First-principles data

With EAM (force field), we obtain for FeAl in Pm-3m (remark: without LO-TO splitting) a top zone-centre optical mode of 268 cm-1.

Calculations on Sc2InGaSe6 in R3 with SevenNet-l3i5 (machine-learned potential) (remark: without LO-TO splitting) yield a top zone-centre optical mode of 234 cm-1.

Calculations on NaAuTe in P63/mmc (+1% strain along the [0001] axis, no transverse cell relaxation) with MACE-MPA-0 (machine-learned potential) (remark: without LO-TO splitting) yield a top zone-centre optical mode of 141 cm-1.

Experiment gives unstrained KNbO3 (cubic, Pm-3m) a highest zone-centre phonon of 815 cm⁻¹ (1180 K, LO3 mode, IR reflectance). Calculations on KNbO3 in Pm-3m (+2% (001) biaxial strain) with DFT (PBE) (remark: without LO-TO splitting) yield a top zone-centre optical mode of 465 cm-1.

With SevenNet-l3i5 (machine-learned potential), we obtain for a 2D sheet of AuBr (remark: doubtful: it relaxed to a cell whose proportions differ from the given one's by over 8%; without LO-TO splitting) a top zone-centre optical mode of 218 cm-1.

Calculations on a 2D sheet of ZrS2 (lattice parameters set to SnS2 values) with DFT (PBE) (remark: without LO-TO splitting) yield a top zone-centre optical mode of 330 cm-1.

Calculations on CdZn2S2Se in P3m1 (lattice parameters set to MgZn2S2Se values) with DFT (PBEsol) (remark: without LO-TO splitting) yield a top zone-centre optical mode of 348 cm-1.

Calculations on CaFCl in P63/mmc (+2% (11-20) biaxial strain) with DFT (PBE) (remark: without LO-TO splitting) yield a top zone-centre optical mode of 321 cm-1.

Calculations on IrRhAl2 in P4/mmm (+2% biaxial strain in the (001) plane, other dimensions held) with DFT (PBEsol) (remark: without LO-TO splitting) yield a top zone-centre optical mode of 401 cm-1.

With SevenNet-0 (machine-learned potential), we obtain for MgSnSeTe in Ima2 (remark: without LO-TO splitting) a top zone-centre optical mode of 272 cm-1.

When unstrained SrF2 (fluorite, Fm-3m) is measured, the highest zone-centre phonon is 383 cm⁻¹ (300 K). Calculations on cubic SrF2 (-2% (110) biaxial strain) with DFT (PBEsol) (remark: without LO-TO splitting) yield a top zone-centre optical mode of 305 cm-1.

Experiment gives unstrained TiO2 (rutile, P42/mnm) a highest zone-centre phonon of 826 cm⁻¹ (Raman). With MACE-MPA-0 (machine-learned potential), we obtain for rutile TiO2 (+2.25% (001) biaxial strain) (remark: without LO-TO splitting) a top zone-centre optical mode of 719 cm-1.